compound & space group & case & functional & remark & result & experiment \\
\hline
Sr$_6$MgCo$_2$WO$_{14}$ & P4/n, #85 & - & r2SCAN+U & the magnetic order is undecided & magnetic moment 0.2 μB per atom & - \\
W$_3$TeS$_5$ & Cm, #8 & - & r2SCAN+rVV10 & - & volume 20 Å³ per atom & - \\
NiTi7V7O24(PO4) & P1 & - & r2SCAN+U & the magnetic order is undecided & magnetic moment 0.2 μB per atom & - \\
Rh$_4$Ga$_2$Al$_3$ & I4/mmm, #139 & - & DFT-r2SCAN & - & formation energy -0.9 eV per atom & - \\
ZrAs$_2$O$_5$ & P-1, #2 & - & DFT-HSE06 & - & computed least direct gap 4.71 eV; computed band gap with spin-orbit coupling 4.53 eV & - \\
Ba$_4$Sb$_2$O & P4/nmm, #129 & - & DFT-r2SCAN & - & volume 37 Å³ per atom & Ba4Sb2O (I4/mmm): volume = 33.55 Å³/atom (diffraction) \\
HeY$_2$Si$_2$O$_7$ & C2, #5 & - & DFT-r2SCAN & - & magnetic moment 0.0 μB per atom & - \\
TaW$_4$(110) & I4/mmm, #139 & - & DFT-r2SCAN & - & work function 4.8 eV & - \\
La4Au2Bi & I-42d & - & r2SCAN+rVV10 & - & formation energy -0.8 eV per atom & - \\
PrRu2B2 & Fddd & (101) surface & DFT-r2SCAN & - & work function 3.6 eV & - \\
Cs$_{12}$Ag$_5$BiCuV$_5$Te$_{24}$ & F222, #22 & - & r2SCAN+rVV10 & - & bulk modulus 16 GPa & - \\
NaAg$_3$Ru$_2$(SO$_4$)$_6$ & C2/m, #12 & - & DFT-r2SCAN & - & computed band gap 0.8 eV & - \\
Ca2PbF6 & P-3m1 & - & r2SCAN+rVV10 & - & formation energy -3.7 eV per atom & - \\
KCu$_5$Si$_3$ & Cmcm, #63 & - & DFT-r2SCAN & - & bulk modulus 92 GPa & - \\
Zn$_4$Ta$_2$O$_9$ & P-3c1, #165 & - & DFT-r2SCAN & - & density 7.77 g/cm³; energy above competing phases 31 meV/atom; cohesive energy 5.46 eV/atom & - \\
CuHgBeInTe$_4$ & I-4, #82 & - & DFT-HSE06 & - & volume 29 Å³ per atom & - \\
KBa$_{12}$Sr$_3$Ir$_8$Ta$_8$O$_{48}$ & F-43m, #216 & point defect V$_{O}$[0], O-rich & DFT-r2SCAN & - & formation energy 4.4 eV & - \\
Y2CoOs3Si4 & C222 & - & DFT-r2SCAN & - & density 9.42 g/cm³; energy above competing phases 5 meV/atom; cohesive energy 6.38 eV/atom; states at Fermi level 0.46 per eV per atom & - \\
La$_4$Cu$_3$Si$_3$I & P-6m2, #187 & - & DFT-r2SCAN & - & density 6.00 g/cm³; energy above competing phases -3 meV/atom; cohesive energy 4.70 eV/atom; states at Fermi level 0.64 per eV per atom & - \\
Cu$_2$BeGeS$_4$ & I-4, #82 & - & HSE06 with spin-orbit coupling where it matters, at 300 K & - & density-of-states mass of the holes in HSE06 0.77 mₑ & - \\
Mg$_6$CdO$_7$ & R-3m, #166 & - & DFT-r2SCAN & - & shear modulus 112 GPa; Young's modulus 273 GPa & - \\
ErZrNi & Pnma & (101) surface, no spin & r2SCAN+rVV10 & - & surface energy 1.6 J/m² & - \\
Ca$_2$Hf$_3$O$_8$ & C2/m, #12 & - & DFT-HSE06 & - & computed least direct gap 5.98 eV; computed band gap with spin-orbit coupling 5.84 eV; density 6.71 g/cm³; energy above competing phases 44 meV/atom & - \\
YTi$_3$TaN$_5$ & Pmmn, #59 & - & DFT-PBEsol & - & bulk modulus 265 GPa & - \\
LiBaMgAlSiN$_4$ & I-4, #82 & - & an estimate of Ce³⁺'s light (PBEsol ΔSCF and a learned potential's force constants) & - & estimated Stokes shift of Ce³⁺ 0.22 eV; estimated width of each of Ce³⁺'s two emission bands at 300 K 197 meV & - \\
RuTeS & P2$_1$3, #198 & - & r2SCAN+rVV10 & - & magnetic moment 0.0 μB per atom & - \\
Sc$_6$Ti$_{20}$WC$_{26}$ & R-3m, #166 & - & DFT-r2SCAN & - & formation energy -0.8 eV per atom & - \\
BeAl$_{35}$C$_{26}$As & Cm, #8 & - & DFT-r2SCAN & - & magnetic moment 0.0 μB per atom & - \\
Ba2BiAlSeS4 & Pnma & (011) surface & r2SCAN+rVV10 & - & ionization energy 5.0 eV & - \\
Lu$_2$BeO$_4$ & Pnma, #62 & - & DFT-r2SCAN & - & density 8.36 g/cm³; energy above competing phases 72 meV/atom; cohesive energy 6.94 eV/atom & - \\
HfGe2N4 & P4122 & - & DFT-r2SCAN & - & binding energy of a hydrogen-like acceptor 19.1 meV; orbital radius of a hydrogen-like acceptor 10.9 Å; binding energy of a hydrogen-like donor 3.6 meV; orbital radius of a hydrogen-like donor 61.1 Å; static permittivity that screens a point charge 32.7 & - \\
Mg$_2$SnSeI$_4$ & Cmcm, #63 & - & DFT-r2SCAN & - & volume 43 Å³ per atom & - \\